First-principles data

Crystal; Symmetry; System; expt.; Method; Remark; Net moment [μB/atom]
B2 FeCo; Pm3̄m; -; saturation moment per atom = 2.5 μB (0 K); r2SCAN+rVV10; -; 2.4
FeNi2; Cmmm; -; FeNi2 (alloy, Fm-3m): saturation moment per atom = 1.444 μB (2 K, SQUID); PBEsol; -; 1.4
VSrGeO₅; C2/c; -; -; r²SCAN; -; 0.1
cubic CrN; -; -; -; PBEsol; not the ground state; 1.0
Co₂K₂Si₂O₇; P3̄1m; -; -; PBE+U; -; 0.5
CrMn₃Ge₄ (chromium manganese germanide); R3; uniaxially strained by -1.2% along [0001]; -; PBE; -; 0.9
VPtS₄ (vanadium platinum sulfide); P2/m; at 2 GPa; -; HSE06; -; 0.2
Li₂MnN₂ (lithium manganese nitride); P3̄m1; -; -; optB86b-vdW+U; -; 0.6
Co₂PF; R3m; -; -; rev-vdW-DF2; -; 0.5
Li₂FeO₃ (lithium iron oxide); C2/m; +2% (001) biaxial strain; -; PBEsol; -; 0.3
Mn₃Fe₅ intermetallic; Im3̄m; -; -; PBE; -; 1.7
EuPdCdCu intermetallic; F4̄3m; -; -; PBEsol; -; 1.7
high-temperature hexagonal CuCsCl₃; -; at 2 GPa; -; PBE; -; 0.2
Rb2LiFe3F12; C2/m; -; -; PBE+U; -; 0.3
CrIr3; Pm-3m; -; -; r²SCAN; -; 0.4
VSn₂Se₆ (vanadium tin selenide); P3̄m1; -; -; PBEsol; -; 0.1
inverse Heusler CoMn₂Ge; F4̄3m; uniaxial [001] strain of +1%, laterally clamped; unstrained CoMn2Ge (F-43m): saturation moment per atom = 0.7475 μB (polycrystal, 5 K, SQUID); PBEsol; doubtful; 0.8
monoclinic Gd₂O₃; C2/m; -; -; PBE; -; 2.8
Fe3Ni; Fm-3m; at 6 GPa; -; PBEsol; -; 2.1
La₅Re₃NiO₁₆ (lanthanum rhenium nickel oxide); P1̄; -; -; r²SCAN; -; 0.0
CuFe5Pt2; Cmmm; -; -; WC; -; 1.9
Sr₂RuNbO₆ (strontium ruthenium niobium oxide); I4/m; +0.75% (001) biaxial strain; -; PBEsol+D3(BJ)-ATM; -; 0.1
FeSe; P63/mmc; -; -; rev-vdW-DF2; -; 1.0
Cr3SbO7; R3m; -; -; r²SCAN; -; 0.8
Cr2AlNbSe6; R3; +1.5% biaxial strain in the (0001) plane; -; PBE; -; 0.4
Na₂MnNiO₄ (sodium manganese nickel oxide); I4̄m2; -; -; PBE; -; 0.4
Sr₃Fe₂O₅ (strontium iron oxide); Immm; +1% (001) biaxial strain; -; PBEsol; doubtful; 0.5
MnCoB₂ (manganese cobalt boride); Pmn2₁; -; Co0.5Mn0.5B (alloy, Pnma): saturation moment per atom = 0.4245 μB (VSM); PBE; -; 0.5
Ni₂₁C₆Sb₂; Fm3̄m; -; -; PBE; -; 0.0
Fe; I4/mmm; +1.12% [110]/[001] shear strain; Fe (bct, I4/mmm): saturation moment per atom = 2.2 μB (40 K, 0.8 nm film on MgO(001), Au capped, polarised neutron reflection); PBE; -; 0.0
Bi2RuScO6; P4/mmm; at 8 GPa; -; HSEsol; -; 0.1
Heusler MnPd2Sb; Fm-3m; -; saturation moment per atom = 1.1 μB (L2_1 Heusler); PBEsol; -; 1.1